Formula & Space group & System & experimental value & Method & Remark & Computed E_gap [eV] \\
\hline
HgPbTe2 & P4/mmm & - & - & vdW-DF-C09 & - & 0.00 \\
Ti4ZrTe10 & P-3m1 & - & - & optB88-vdW & - & 0.00 \\
AsCe2Cl2I & P4mm & - & - & LDA & - & 0.00 \\
Pb2HgS2Br2 & C2/m & on the lattice of Pb2HgS2I2 & - & HSE06 & - & 3.00 \\
CsRbNaYCl6 & F-43m & - & - & LDA & - & 4.92 \\
C3H20N4O10 & Fmm2 & - & - & vdW-DF3-opt2 & - & 4.63 \\
Hf2Si & I4/mcm & - & - & BEEF-vdW & - & 0.00 \\
Hg5S3Se2 & Cm & +0.8% [010] uniaxial strain & - & LDA & - & 0.00 \\
Se6Sn5 & C2/m & - & - & OFR2 & - & 0.00 \\
Ag2Cd2GaIn & Pm & under biaxial strain of +2.4% in the (001) plane & - & HSE06 & doubtful: it relaxed to a cell whose proportions differ from the given one's by over 8% & 0.00 \\
As3PRu2 & Pm & +2.4% biaxial strain in (001), no Poisson relaxation & - & r2SCAN0 & - & 1.63 \\
Li8O8SiSn & Amm2 & - & - & evGW@r2SCAN & - & 7.26 \\
As5Ga & Cc & pressurized to 8 GPa & - & HSE06+D3(BJ) & - & 0.00 \\
CPb2Si7 & R3m & using the Sn2Si7C cell parameters & - & HSE06 & - & 0.00 \\
BaZrO3 & Pm-3m & on the lattice of BaNpO3 & unstrained BaZrO3 (Pm-3m): band gap = 5.1 eV (powder, UV-vis diffuse reflectance) & HSE06 & - & 4.29 \\
Be2F5K & C2 & -0.5% [001] uniaxial strain & - & mTASK & - & 12.73 \\
C2Nb3P2Sc & P3m1 & -0.5% [1-100] uniaxial strain & - & HSE06 & - & 0.00 \\
AlIn5P6 & Pm & under biaxial strain of +0.75% in the (010) plane & - & HSE06 & - & 1.63 \\
CoMnZn4 & Immm & using the MnRuZn4 cell parameters & - & HSE06 & - & 0.00 \\
Hf5Ru & P4/mmm & - & - & BEEF-vdW & - & 0.00 \\
dimorphite (As4S3) & - & pressurized to 1 GPa & - & rev-vdW-DF2 & - & 1.48 \\
Ba3Cr2O8 & R-3m & under biaxial strain of +1.5% in the (10-10) plane & - & HSE06 & - & 2.16 \\
Au3SbY4 & I4/mmm & - & - & HSE06 & - & 0.00 \\
Ge2MoPdSi2 & R-3m & - & - & r2SCAN-L & - & 0.00 \\
C10H12P2O4 & P-1 & pressurized to 1 GPa & - & HSEsol & - & 4.53 \\
C10H6Br2AgI4N2 & P-1 & using the C10H6Br2CuI4N2 cell parameters & - & optB88-vdW & doubtful: a missing or small moment may come from starting with too little spin, or none & 0.00 \\
C2H4S2 & Pna21 & [010]–[100] shear strain: +2.25% & - & rVV10 & doubtful: the cell may not be fully relaxed & 1.84 \\
Cu2KO4P & I-42m & - & - & LC-ωPBE & - & 8.04 \\
Cu2Nb2S5Se & Cm & - & - & PBEsol & - & 0.00 \\
Cu8PbPt6Sn & P-1 & under biaxial strain of -1.5% in the (001) plane & - & HSE06 & - & 0.00 \\
RuSi & Fm-3m & - & RuSi (P213): band gap = 0.26 eV (electrical transport) & GW (G₀W₀@PBEsol) & - & 0.00 \\
HgMgSe4Zn2 & I-4 & - & - & evGW0@r2SCAN & - & 2.18 \\